Computed values

| formula | space group | case | theory | result | experiment |
|---|---|---|---|---|---|
| TlGaSSe | P63mc | - | rev-vdW-DF2 | E_f -0.3 eV atom⁻¹ | - |
| GeBi2Se4 | - | free-standing 2D crystal | r2SCAN+rVV10 | length of lattice vector a 4.049 Å; mean NN distance 2.814 Å; geometric thickness (center to center of the outermost atoms) 10.68 Å | - |
| Sc4CoAg3 | P4/mmm | uniaxial [001] strain of +2.4% | EV93 | net magnetic moment μ 0.1 μB/atom | - |
| RbCrS2O8 | P-3 | [0001]–[1-100] shear strain: +3.6% | r2SCAN meta-GGA | net magnetic moment μ 0.2 μB/atom | unstrained RbCrS2O8 (P-3): saturation moment per atom 0.25 μB (powder, 1.8 K, magnetisation against field) |